Computed values

## B2 TiCo [Pm-3m]
BEEF-vdW results
mean atomic volume: 13.4 Å3/atom

## Hf₂CuAu₃ [P4mm, No. 99]
r2SCAN results
mean atomic volume: 17.6 Å3/atom

## La₆CSb₂ [Fm-3m, No. 225]
r²SCAN+rVV10 results
mean atomic volume: 28.7 Å3/atom

## Hf2Bi [I4/mmm]
r2SCAN results
mean atomic volume: 22.8 Å3/atom

## SbTe3O8 [Ia-3]
r2SCAN results
mean atomic volume: 15.5 Å3/atom

## Ba₃BiHf₂O₉ [P-3m1, No. 164]
r2SCAN results
mean atomic volume: 15.3 Å3/atom

## Sr₅BiAs₂ [I4/mcm, No. 140]
r²SCAN+rVV10 results
mean atomic volume: 33.7 Å3/atom

## La₂CuCoO₆ [P2₁/c, No. 14]
r²SCAN+U results
mean atomic volume: 11.7 Å3/atom

## CoAuZn₆ [P-1, No. 2]
r2SCAN results
mean atomic volume: 14.2 Å3/atom

## Ba₂AgSi [R3m, No. 160]
r²SCAN+rVV10 results
mean atomic volume: 39.5 Å3/atom

## hexagonal sodium antimonide
revTPSS results
mean atomic volume: 29.7 Å3/atom
experimental value: volume 29.48 Å³/atom (diffraction)

## LaNb₄S₈ [C2/m, No. 12]
r2SCAN results
mean atomic volume: 22.3 Å3/atom

## orthorhombic zinc monoantimonide [Pbca, No. 61]
revTPSS results
mean atomic volume: 23.8 Å3/atom
experimental value: volume 24.41 Å³/atom (diffraction)

## KNiCoF6 [C2]
r²SCAN+U results
mean atomic volume: 15.1 Å3/atom

## Y3Al2Ge2 [Immm]
r2SCAN results
mean atomic volume: 22.6 Å3/atom

## BaMg₂IrAl [P4/mmm, No. 123]
r2SCAN results
mean atomic volume: 25.3 Å3/atom

## Cs5Re2N6 [C2/c]
r²SCAN+rVV10 results
mean atomic volume: 24.8 Å3/atom

## La₄NiPt [P2₁/m, No. 11]
r2SCAN results
mean atomic volume: 29.4 Å3/atom

## Ca₃NS [C2/c, No. 15]
r2SCAN results
mean atomic volume: 23.3 Å3/atom

## CaCoO(AsO₄) [P2₁2₁2₁, No. 19]
r²SCAN+U results
mean atomic volume: 12.3 Å3/atom

## KCu₂(SO₄)₂(OH)₂ [C2/m, No. 12]
r2SCAN results
mean atomic volume: 11.4 Å3/atom

## Y4C2Bi [Cmcm]
r2SCAN results
mean atomic volume: 22.1 Å3/atom

## Sr₃Cr₂O₇ [Cmce, No. 64]
r²SCAN+U results
mean atomic volume: 12.3 Å3/atom

## AgTeSeO6 [C2/c]
r2SCAN results
mean atomic volume: 13.3 Å3/atom